DFT results

crystal, space group, system, method, remark, result, measured
Ti2PSe2, R-3m, "atomically thin sheet, number of layers: 2", DFT-LDA, -, calculated band gap 0.00 eV, -
TaMo3Se7Te, P3m1, -, r2SCAN+rVV10, -, density of states within about 0.4 eV of the Fermi level 0.230 states/eV per atom, -
La6In2Al, P31m, "neutral Al-on-In antisite (AlIn), 27-atom supercell, elemental reference states", r2SCAN meta-GGA, -, defect formation energy 0.55 eV, -
AgCu4Bi, F-43m, "Ni-on-Cu substitution (NiCu), site fraction 1/16", MACE-MPA-0 (machine-learned potential), -, substitution energy 0.08 eV, -
Sc4VRu5, P4/mmm, "neutral Ru-on-vanadium antisite (Ru_V), 40-atom supercell", HSE12, -, density of states within about 0.4 eV of the Fermi level 0.390 states/eV per atom, -
Co5Pd3, I4/mmm, -, r2SCAN meta-GGA, -, elastic constant C44 100.5 GPa; largest spin moment on one atom 2.111 μB, -
SrCuGe, P6_3/mmc, -, HSE06 hybrid DFT, -, density of states within about 0.2 eV of the Fermi level 0.461 states/eV per atom, -
In2MnZr2S6, C2/m, "(010) face, 16.3 Å slab", AM05, not the ground state, largest spin moment on one atom 4.436 μB, -
Sr3Ta2O8, R-3m, -, SevenNet-0 (machine-learned potential), -, elastic constant C11 102.7 GPa; elastic constant C12 48.07 GPa; elastic constant C13 70.50 GPa; elastic constant C33 195.8 GPa; elastic constant C44 -6.08 GPa, -
Ta5W4, I4/mmm, -, DFT (PBEsol), without LO-TO splitting, top optical phonon 186 cm⁻¹, -
Z-phase NbCrN, -, "B-on-N substitution (BN), site fraction 1/8", optB88-vdW, -, density of states within about 0.4 eV of the Fermi level 0.419 states/eV per atom, -
MnGa2SbO8, Cmmm, "neutral O vacancy (next to 1 Ga, 1 Mn and 1 Sb), 24-atom cell, from the pure elements", DFT (PBEsol), -, defect formation energy 1.56 eV, -
MgZn3O4, C2/m, -, mTASK, -, calculated band gap 3.06 eV, "MgZn3O4 (alloy, P63mc): band gap 3.83 eV (film, optical absorption)"
KFeCl3, C2/m, -, DFT-LDA, -, net moment 0.80 μB per atom, -
corundum-type In2O3, -, "Sc-on-In substitution (ScIn), site fraction 1/16", HSE06 hybrid DFT, doubtful: it includes the strain energy of another functional's geometry, substitution energy -5.13 eV, -
SrCa2YSe4, P2/m, "neutral Ca vacancy (VCa) (site 2 of 2), 32-atom supercell", r2SCAN meta-GGA, -, mean outward shift of the defect site's first shell of neighbours 0.023 Å; largest shift of a host atom 0.087 Å, -